Simulation summary

Mn3Ni (I4/mmm) was studied in PBEsol (remark: doubtful), where its lowest optical phonon at the zone centre (negative if imaginary) equals 206.6 cm⁻¹.
Within PBEsol, the (110) face of Ag3CuAl3 (I4mm) (slab thickness = 10.5 Å) is found to have a surface energy of 1.04 J/m².
Within HSE06, an iridium atom occupying a zinc lattice site (Ir_Zn) (site 2 of 2) in alpha-Zn3V2O8 (1/6 substitution) is found to have a calculated widest gap near the Fermi level of 1.527 eV, a calculated gap between filled and empty levels of 0.000 eV, a net spin moment of the cell of 1 μB and a largest spin moment on one atom of 0.417 μB. Experimentally, undoped Zn3V2O8 (Cmce) has a band gap of 2.96 eV (powder, UV-vis absorption edge with integrating sphere).
Within r2SCAN, a magnesium atom occupying an indium lattice site (Mg_In) (site 3 of 4) in In4Ga2AlP7 (R3m) (1/12 substitution) is found to have a substitution energy of 0.25 eV.